When RuIrO4 (P-421m, tetragonal) (-1.5% biaxial strain in the (110) plane) is calculated with GGA-PBEsol, the volume per atom is 10.2 Å³/atom.
We ran SCAN on InH2F (P4/mmm, tetragonal) and found that its volume per atom is 15.0 Å³/atom.
When ordered Ba0.5Ca0.5ZrO3 (P4/mmm, tetragonal) is calculated with SevenNet-l3i5 (machine-learned potential), the volume per atom is 14.9 Å³/atom.
We ran MACE-MPA-0 (machine-learned potential) on ordered Sn0.5Ge0.5O2 (Pmn21, orthorhombic) and found that its volume per atom is 11.1 Å³/atom.
We ran GGA-PBE on KHgSb (P63/mmc, hexagonal) (-1.5% uniaxial strain along [1-100]) and found that its volume per atom is 36.8 Å³/atom.
We ran GGA-PBE on LuNi4Cu5Zn2 (P4/mbm, tetragonal) and found that its volume per atom is 13.2 Å³/atom.
When ordered Ge0.4Si0.6 (Cm, monoclinic) (-1% biaxial strain in the (010) plane) is calculated with GFN1-xTB (tight binding), the volume per atom is 22.6 Å³/atom.
We ran GGA-PBEsol on wurtzite cadmium(II) selenide (P63mc, hexagonal) and found that its volume per atom is 28.2 Å³/atom. Experiment gives it a volume of 28.05 Å³/atom (diffraction).
We ran PET-OMAD-S (machine-learned potential) on rock-salt lead monotelluride (Fm-3m, cubic) and found that its volume per atom is 33.4 Å³/atom. In the lab, PbTe (Fm-3m) shows a volume of 33.36 Å³/atom (120 K, diffraction).
When MnP-type NiSi (Pnma) (+1% biaxial strain in the (001) plane) is calculated with GGA-PBE, the volume per atom is 12.4 Å³/atom. Experimentally, unstrained NiSi (Pnma) has a volume of 12.10 Å³/atom (diffraction).
We ran GGA-PBEsol on Sr3PCl3 (Pm-3m) and found that its volume per atom is 30.2 Å³/atom.
We ran GGA-PBEsol on YCu3Se3 (R-3, rhombohedral) and found that its volume per atom is 19.0 Å³/atom.
We ran GGA-PBEsol on ordered In0.5Sc0.25Al0.25N (R3m, rhombohedral) and found that its volume per atom is 11.2 Å³/atom.
We ran LDA on ordered Mg0.5Cd0.25Zn0.25O (P4/mmm, tetragonal) (-3% biaxial strain in the (001) plane) and found that its volume per atom is 10.0 Å³/atom.
When lutetium orthotantalate (I-4m2, tetragonal) is calculated with vdW-DF2, the volume per atom is 15.2 Å³/atom. In the lab, LuTaO4 (P2/c) shows a volume of 11.92 Å³/atom (diffraction).
When OsNi2Si (Fm-3m, cubic) is calculated with GGA-PBEsol, the volume per atom is 11.7 Å³/atom.
When metacinnabar (mercury(II) sulfide) is calculated with PBEsol+D3(BJ), the volume per atom is 25.2 Å³/atom. In experiments on HgS (F-43m), the volume is 25.05 Å³/atom (diffraction).
When octalithium stannate (R-3, rhombohedral) is calculated with PET-OMAD-S (machine-learned potential), the volume per atom is 8.7 Å³/atom. In the lab, it shows a volume of 8.77 Å³/atom (diffraction).
When aluminium nitride (Fm-3m, cubic) (at 3 GPa) is calculated with vdW-DF-C09, the volume per atom is 8.4 Å³/atom. Experimentally, AlN (P63mc) at ambient pressure has a volume of 10.43 Å³/atom (diffraction).
We ran MACE-MPA-0 (machine-learned potential) on Mg2Co3Ni3C2 (P-4m2) (-1.5% biaxial strain in the (001) plane) and found that its volume per atom is 10.6 Å³/atom.
When ordered Sn0.25Si0.75 (P-4m2, tetragonal) is calculated with PET-OMat-S (machine-learned potential), the volume per atom is 23.8 Å³/atom.
When TaMoRu3Co3 (Pm) is calculated with GGA-PBE, the volume per atom is 13.2 Å³/atom.
When GaAlP2 (R3m) is calculated with PBE+D3(BJ), the volume per atom is 20.3 Å³/atom.
We ran MACE-MPA-0 (machine-learned potential) on PbTi2HfO6 (P4/mmm, tetragonal) and found that its volume per atom is 11.8 Å³/atom.